Computed values

Task: estimate the SevenNet-l3i5 (machine-learned potential) result for ordered Cs0.5Na0.5CdSb (P-3m1, #164).
Answer: volume 33.9 Å³ per atom

Task: estimate the OFR2 result for Lu3N4Zr2 (P-3m1, #164).
Answer: volume 14.1 Å³ per atom

Task: estimate the HSE06 result for CdO8S2Sr (P-3m1, #164).
Answer: volume 14.6 Å³ per atom

Q: What does LDA give for Cd2SnSiAs4 (I-42m) (+2.4% uniaxial strain along [100])?
A: The volume is 25.4 Å³ per atom.

Q: What does PBEsol give for Cs2F5Ni (P4/mmm, #123) (uniaxial [001] strain of -1.2%)?
A: The volume is 20.3 Å³ per atom.

Q: What does PET-MAD-S 1.6 (machine-learned potential) give for At3Ba4ClH4 (I4mm, #107)?
A: The volume is 30.6 Å³ per atom.

Task: estimate the PET-OMAD-S (machine-learned potential) result for Ba2MgB2O6 (R-3m).
Answer: volume 12.3 Å³ per atom
Measurements on Ba2MgB2O6 (R-3m) find a volume of 12.38 Å³/atom (diffraction).

Task: estimate the PBEsol result for MoPt3 (P63/mmc).
Answer: volume 15.0 Å³ per atom

Task: estimate the PBEsol result for Nb3W5 (Im-3m, #229).
Answer: volume 16.3 Å³ per atom

Q: What does HSE06 give for BaY (Cmmm)?
A: The volume is 44.0 Å³ per atom.

Q: What does LDA give for Pd2ReTi3 (P4/mmm, #123)?
A: The volume is 14.8 Å³ per atom.

Q: What does LDA give for Hf2Zr2CN3 (Pmmm)?
A: The volume is 11.6 Å³ per atom.

Q: What does HISS give for Pd2PtSn (P4/mmm, #123)?
A: The volume is 15.9 Å³ per atom.

Task: estimate the r2SCAN result for LaLuO3 (Pmn21).
Answer: volume 13.9 Å³ per atom

Task: estimate the HSE06 result for BiCrCuO6Sc (Cm, #8).
Answer: volume 11.4 Å³ per atom

Task: estimate the r2SCAN result for Ga3Ge2Mg3Pt (P-62m, #189).
Answer: volume 17.6 Å³ per atom

Q: What does PBEsol give for ordered Rb0.5Li0.5I (Immm, #71)?
A: The volume is 38.4 Å³ per atom.

Q: What does PBEsol give for MgCdZn2Te3Se (Cm)?
A: The volume is 29.1 Å³ per atom.

Task: estimate the r2SCAN result for CdS (R3m, #160).
Answer: volume 25.4 Å³ per atom
Experiment gives CdS (F-43m) a volume of 24.81 Å³/atom (diffraction).

Task: estimate the r2SCAN result for CHf2Sn (R-3m, #166).
Answer: volume 17.5 Å³ per atom

Task: estimate the LDA result for AlNaS2 (P-3m1, #164).
Answer: volume 17.2 Å³ per atom

Q: What does PBEsol give for GaGe3Ti2 (Amm2, #38)?
A: The volume is 15.5 Å³ per atom.

Task: estimate the MACE-MPA-0 (machine-learned potential) result for HgCd3S3Se (R3m).
Answer: volume 27.5 Å³ per atom

Task: estimate the HSE06 result for ordered In0.25Al0.25Ga0.5Sb (Amm2, #38).
Answer: volume 30.5 Å³ per atom

Q: What does PBEsol give for Pb3STe4Zn2 (Cm, #8)?
A: The volume is 33.7 Å³ per atom.

Task: estimate the revTPSS result for ordered AlP0.4As0.2Sb0.4 (I-4m2, #119).
Answer: volume 24.3 Å³ per atom

Task: estimate the r2SCAN result for InPd (Pm-3m, #221) (uniaxial [110] strain of -1.6%).
Answer: volume 17.4 Å³ per atom

Task: estimate the PET-MAD-S 1.6 (machine-learned potential) result for half-Heusler BiCoZr (uniaxial [110] strain of -1%).
Answer: volume 19.5 Å³ per atom

Q: What does PBEsol give for C4Nb2TaTi (Pmm2, #25)?
A: The volume is 10.7 Å³ per atom.

Task: estimate the PBEsol result for ordered Sr0.5Ca0.5Sc2O4 (F-43m, #216).
Answer: volume 13.5 Å³ per atom

Task: estimate the r2SCAN+D3(BJ) result for ZrTiSnS6 (P3m1) (-1% uniaxial strain along [11-20]).
Answer: volume 21.5 Å³ per atom

Task: estimate the r2SCAN result for rutile VO2 (P42/mnm) (at 4.5 GPa).
Answer: volume 9.6 Å³ per atom
When VO2 (P42/mnm) at ambient pressure is measured, the volume is 9.77 Å³/atom (diffraction).